Experimentally, Fe2P (P-62m) has a bulk modulus of 165 GPa (powder). Calculations on barringerite (diiron phosphide) with revPBE+D3 yield a bulk modulus of 228 GPa. Calculations on orthorhombic rhodium silicide Rh2Si (space group Pnma) with BEEF-vdW yield an energy of formation of -0.7 eV per atom. Measurements on PbWO4 (I41/a) find a formation enthalpy of -1121.3 kJ/mol, or -1.9369 eV/atom (tetragonal, 298 K). With r2SCAN+D4, we obtain for tetragonal lead tungstate an energy of formation of -2.1 eV per atom. With DFT-PBEsol, we obtain for monoclinic Na2ZnGe2S6 (space group Cc) a lattice constant a of 7.287 Å, a lattice constant b of 12.312 Å, a lattice constant c of 11.449 Å and a cell angle β of 100.85 degrees. When K (Im-3m) is measured, the longitudinal speed of sound is 2600 m/s (bcc, 293 K), the transverse speed of sound is 1.22 km/s (293 K) and the Debye temperature is 89 K (0 K, calorimetric, low-temperature limit). Calculations on body-centered cubic potassium with PBE+D3 yield a longitudinal speed of sound of 2.56 km/s, a transverse speed of sound of 1.27 km/s and a Debye temperature of 97.0 K. Experimentally, NiTe2 (P-3m1) has a formation enthalpy of -21 kcal/mol (298 K). Calculations on 1T-NiTe2 (space group P-3m1) with r2SCAN, corrected for spin-orbit coupling yield an energy of formation of -0.2 eV per atom. With revPBE+D3, we obtain for Ni2TiSn (space group Fm-3m) a net moment of 0.0 μB per atom. Calculations on rhombohedral praseodymium aluminate with DFT (r2SCAN) (remark: of the electrons alone, at long wavelengths) yield a refractive index of 2.07 and a birefringence of 0.0214. In experiments on Mo5Si3 (I4/mcm), a = 9.642, c = 4.909 Å. Calculations on D8m pentamolybdenum trisilicide with DFT-PBE yield a lattice constant a of 9.687 Å and a lattice constant c of 4.916 Å. Calculations on orthorhombic bismuth zinc oxyborate (Bi2ZnB2O7) (space group Pba2) with DFT (LDA) yield an elastic constant C33 of 186 GPa, an elastic constant C44 of 62.5 GPa and an elastic constant C66 of 48.8 GPa. With DFT (LDA), we obtain for double perovskite Ca2AlTaO6 a lattice constant a of 5.287 Å, a lattice constant b of 5.371 Å, a lattice constant c of 9.174 Å and a cell angle β of 125.00 degrees. As measured, CuSe3Br (Pmna) has a = 14.363, b = 4.488, c = 7.696 Å (diffraction, on the paper's own axes). Calculations on orthorhombic CuSe3Br (space group Pmna) with revPBE+D3 yield a lattice constant a of 14.302 Å, a lattice constant b of 4.170 Å and a lattice constant c of 7.700 Å. Calculations on titanium tin carbide MAX phase with DFT (r2SCAN) yield an energy of formation of -0.8 eV per atom. In the lab, TaB2 (P6/mmm) shows a bulk modulus of 336.3 GPa (AlB2-type hexagonal, powder, equation of state from high-pressure X-ray diffraction). With rev-vdW-DF2, we obtain for AlB2-type tantalum diboride a bulk modulus of 309 GPa. When CoF2 (P42/mnm) is measured, the ordered moment is 2.57 μB (rutile, powder, for Co, neutron diffraction). With vdW-DF-cx, we obtain for rutile cobalt(II) fluoride a spin moment of Co of 2.52 μB. Experimentally, Ni3B (Pnma) has a volume of 9.48 Å³/atom (293 K, diffraction). With vdW-DF2, we obtain for Ni3B (space group Pnma) a volume of 10 Å³ per atom. Measurements on MgFe2O4 (spinel, Fd-3m) find an ordered moment of 3.89 μB (for Fe, Fe3+ on tetrahedral A site, 14 mol% Mg on A sites, neutron diffraction). Calculations on inverse spinel magnesium ferrite (space group Imma) with LAK yield a spin moment of Fe of 3.90 μB. When YIr (Pm-3m) is measured, the formation enthalpy is -0.683 eV/atom (powder, direct synthesis calorimetry at 1473 K). With DFT-PBE, we obtain for B2 YIr (space group Pm-3m) an energy of formation of -0.8 eV per atom. Experiment gives BeS (F-43m) a band gap of 5.5 eV. Calculations on zinc blende beryllium sulfide (space group F-43m) (on the r2SCAN structure) with DD-r2SCANH yield a calculated band gap of 4.8 eV. When HgTe (F-43m) is measured, the C44 is 21.1 GPa (zinc blende, 300 K). Calculations on cubic mercury telluride (HgTe) (space group F-43m) with PBE+D3 yield an elastic constant C33 of 48.6 GPa, an elastic constant C44 of 18.7 GPa and an elastic constant C66 of 18.7 GPa. With r2SCAN+rVV10, we obtain for monoclinic cesium mercury iodide Cs2Hg3I8 (space group Cm) a cohesive energy of 1.99 eV per atom. Experimentally, Ba3P3O10Cl (Pca21) has a = 14.277, b = 5.597, c = 14.159 Å (293 K, diffraction, on the paper's own axes). With RPBE, we obtain for orthorhombic Ba3P3O10Cl (space group Pca21) a lattice constant a of 14.760 Å, a lattice constant b of 5.766 Å and a lattice constant c of 14.655 Å. In experiments on K2Mg(CO3)2 (R-3m), the bulk modulus is 57 GPa (single crystal, synchrotron single-crystal XRD in a diamond-anvil cell). Calculations on rhombohedral potassium magnesium carbonate (K2Mg(CO3)2) (space group R-3m) with HSE06, Reuss's bound, as under hydrostatic pressure yield a bulk modulus of 46 GPa. Experimentally, K2AgVS4 (Fddd) has a = 5.807, b = 12.939, c = 22.296 Å (diffraction, on the paper's own axes). Calculations on orthorhombic potassium silver vanadium sulfide K2AgVS4 (space group Fddd) with SCAN yield a lattice constant a of 5.759 Å, a lattice constant b of 12.947 Å and a lattice constant c of 22.181 Å. With PBE+D3, we obtain for sphalerite-type copper(I) fluoride an energy of formation of -0.7 eV per atom. With r2SCANh, we obtain for perovskite rubidium manganese fluoride (space group Pm-3m) a spin moment of Mn of 4.25 μB. Experiment gives NaI (Fm-3m) a band gap of 5.8 eV. Calculations on NaI (space group Fm-3m) with PBE0 yield a calculated band gap of 5.3 eV. With hybrid DFT (HSE06), we obtain for rock-salt TmTe (space group Fm-3m) (4f electrons in the valence) a spin moment of Tm of 1.02 μB. With LAK, we obtain for bertrandite (Be4Si2O7(OH)2) an elastic constant C33 of 249 GPa, an elastic constant C44 of 97.4 GPa and an elastic constant C66 of 64.9 GPa. Experimentally, CoSi (P213) has a formation enthalpy of -24 kcal/mol (FeSi type). Calculations on B20 cobalt monosilicide with r2SCAN+D4 yield an energy of formation of -0.5 eV per atom. With MS2, we obtain for half-Heusler ZrCoSb (space group F-43m) an energy of formation of -0.7 eV per atom. Calculations on monoclinic tantalum trichloride (TaCl3) (space group C2/m) with hybrid DFT (HSE06) yield a spin moment of Ta of 0.00 μB.